[PBEsol] cubic ZrSrO3 in Pm-3m (remark: without LO-TO splitting): highest Γ-point phonon frequency = 570 cm^-1
[PBE+D3] cubic InN (remark: without LO-TO splitting): highest Γ-point phonon frequency = 446 cm^-1; vs experiment: InN (F-43m): highest zone-centre phonon 457 cm⁻¹ (film, Raman scattering)
[MACE-MPA-0 (machine-learned potential)] Zr3Hf3C4 in P3m1 (remark: without LO-TO splitting): highest Γ-point phonon frequency = 595 cm^-1
[LDA] SnSiO4 in Cmmm, using the GeSiO4 cell parameters (remark: without LO-TO splitting): highest Γ-point phonon frequency = 1047 cm^-1
[PBEsol] AlCuO2 in R-3m (remark: without LO-TO splitting): highest Γ-point phonon frequency = 610 cm^-1; vs experiment: highest zone-centre phonon 767.2 cm⁻¹ (rhombohedral delafossite, Raman spectroscopy)
[r²SCAN] Ga3P2As in P3m1 (remark: without LO-TO splitting): highest Γ-point phonon frequency = 374 cm^-1
[PET-OMAD-S (machine-learned potential)] CdGePAs in R3m (remark: without LO-TO splitting): highest Γ-point phonon frequency = 294 cm^-1
[MACE-MPA-0 (machine-learned potential)] chalcopyrite InLiSe2 (remark: without LO-TO splitting): highest Γ-point phonon frequency = 333 cm^-1
[PBE] D022 Al3Ta in I4/mmm (remark: without LO-TO splitting): highest Γ-point phonon frequency = 349 cm^-1
[PBE] B2 RbCl, +3% (111) biaxial strain (remark: without LO-TO splitting): highest Γ-point phonon frequency = 100 cm^-1; vs experiment: RbCl (Fm-3m): highest zone-centre phonon 118 cm⁻¹ (film, far-infrared transmission)
[SevenNet-0 (machine-learned potential)] W2HfCN2 in P3m1 (remark: doubtful: it relaxed to a cell whose proportions differ from the given one's by over 8%; without LO-TO splitting): highest Γ-point phonon frequency = 591 cm^-1
[PBE] Cu2GeO2 in C2/c (remark: without LO-TO splitting): highest Γ-point phonon frequency = 564 cm^-1
[r²SCAN] cubic Na3PSe4 (remark: without LO-TO splitting): highest Γ-point phonon frequency = 411 cm^-1
[PET-OMAD-S (machine-learned potential)] HfN in P63/mmc, at 15 GPa (remark: without LO-TO splitting): highest Γ-point phonon frequency = 688 cm^-1
[PW91] L12 SnPt3 in Pm-3m (remark: without LO-TO splitting): highest Γ-point phonon frequency = 162 cm^-1
[PET-OMat-S (machine-learned potential)] AgGaMn6N2 in Fm-3m (remark: without LO-TO splitting): highest Γ-point phonon frequency = 544 cm^-1